Compound; Symmetry; System; observed; Method; Remark; Result
BaBiO3; Pm-3m; at 4 GPa; -; DFT (r2SCAN); -; "R(589 nm) 0.376 %; real refractive index (589 nm) 1.094; 589 nm extinction coefficient 0.087; real refractive index (193 nm) 2.313; 193 nm extinction coefficient 0.831"
monoclinic lanthanum iridium oxide (La4IrO7); C2/m; -4.5% uniaxial strain along [010]; -; DFT (r2SCAN); -; "density of states within about 0.4 eV of the Fermi energy 0.116 states/eV per atom; strain energy per atom 26.64 meV/atom; uniaxial stress σ (positive in tension) -12.52 GPa"
trigonal RuSrTeO6; P312; -1.5% biaxial strain in the (0001) plane; -; hybrid DFT (HSE06); -; out-of-plane strain normal to (0001) 1.464 %
rhombohedral lithium calcium lead chloride (Li2CaPbCl6); R3; +3% uniaxial strain along [0001], other dimensions held; -; hybrid DFT (HSE06); -; "mean nearest-neighbour distance 2.529 Å; shortest Cl–neighbor distance in the first coordination shell 2.410 Å; first-shell Cl bond distance (max.) 3.019 Å"
hexagonal intermetallic Y3Ni2MnAl3; P-62m; -2.25% biaxial strain in the (0001) plane, other dimensions held; -; DFT (PBEsol); -; net spin moment 0.33 μB/atom
Au4CuBi4; I-42m; -; -; DFT (PBEsol); -; incompressibility 88 GPa
monoclinic Rb4ZnCdGeSn; Cm; -; -; DFT (PBEsol); -; E_form -0.13 eV atom⁻¹
trigonal ordered Si0.5Ge0.5; P-3m1; -; -; hybrid DFT (HSE06); -; lowest zone-center optical phonon frequency (negative if imaginary) 67.11 cm-1
Lu2Si2O7; C2/m; -; -; DFT (r2SCAN); -; incompressibility 158 GPa
C6H3F5O3Se; P-1; at 1 GPa; -; rVV10; -; cell volume per atom 10.7 Å3/atom
GaB3N2P2; -; ultrathin sheet, +2% uniaxial strain in its plane, at right angles to a shortest lattice vector, other dimensions held; -; WC; doubtful; conduction band minimum below the vacuum level 3.47 eV
SnTe; I4/mmm; -; -; PBEsol+SOC; -; "density of states within about 0.2 eV of the Fermi energy 0.205 states/eV per atom; average electron speed at the Fermi level 4.999 10⁵ m/s"
orthorhombic PdNiTl2Cs2Se4; Pmm2; -; -; hybrid DFT (HSE06); -; cell volume per atom 30.6 Å3/atom
rhombohedral intermetallic Ba3PtPd8; R-3m; -; -; DFT (PBEsol); -; "density of states within about 0.4 eV of the Fermi energy 0.635 states/eV per atom; Voigt–Reuss–Hill shear modulus 35.76 GPa; E_VRH 96.62 GPa; elastic stiffness c11 150.8 GPa; elastic stiffness c12 88.54 GPa; elastic stiffness c13 80.33 GPa"
BeGa2Te4; I-4; -1% biaxial strain in the (001) plane; -; RS-DDH; -; calculated lowest direct bandgap 1.761 eV
triclinic BeRb4AsP; P1; -; -; DFT (PBEsol); -; "Voigt–Reuss–Hill shear modulus 7.40 GPa; E_VRH 19.25 GPa; highest zone-center phonon frequency of the computed cell 835.1 cm-1; energy relative to the ordered R3m structure 0.185 meV/atom; Poisson's ratio (Hill) 0.301; v_L (polycrystal) 2.941 km/s"
trigonal intermetallic Ir2Ni; P-3m1; -0.75% biaxial strain in the (11-20) plane; -; PBEsol+SOC; -; calculated electronic band gap 0.00 eV
monoclinic Ni3Se4; -; -; -; MACE-MPA-0 (machine-learned potential); -; E_form -0.28 eV atom⁻¹
triclinic GaInZnSe3Te; P1; -1.2% uniaxial strain along [100]; -; PET-OMAD-S (machine-learned potential); -; cell volume per atom 26.7 Å3/atom
rhombohedral titanium indium nitride (Ti5In2N3); R-3m; -; -; DFT (r2SCAN); -; E_form -1.37 eV atom⁻¹
monoclinic sodium lanthanum thallium sulfide (NaLa2TlS4); P2/m; -; -; hybrid DFT (HSE06); -; calculated electronic band gap 2.43 eV
W2VSe4Te2; P3m1; -3% biaxial strain in the (0001) plane; -; vdW-DF-cx; -; "density of states within about 0.2 eV of the Fermi energy 0.284 states/eV per atom; near-E_F spin polarization -30.75 %; largest on-site spin moment 0.697 Bohr magnetons"
monoclinic intermetallic Mn4Fe8NiPd; C2; -; -; DFT (r2SCAN); doubtful: the result may owe much to the strain of another method's geometry; "density of states within about 0.4 eV of the Fermi energy 0.766 states/eV per atom; near-E_F spin polarization -31.00 %; largest on-site spin moment 3.356 Bohr magnetons"
urea (CH4N2O); P-421m; at 6 GPa; CH4N2O (P-421m) at ambient pressure: optical gap = 6.18 eV (optical data); HSE06+D3; -; calculated electronic band gap 6.99 eV